Compound & Space group & System & Functional & Volume [Å³ per atom] & observed \\
\hline
calcium hydride (CaH2) & Fm-3m & started as Pbcn & PBEsol & 12.9 & CaH2 (Pnma): volume 11.98 Å³/atom (diffraction) \\
Ag4InSn2Sb & Pmm2 & - & r²SCAN & 22.0 & - \\
HfTi2Se6 & C2/m & -2.4% biaxial strain in the (001) plane & r²SCAN & 23.8 & - \\
SrGe5Te6 & C2/m & - & PET-OMat-S (machine-learned potential) & 29.6 & - \\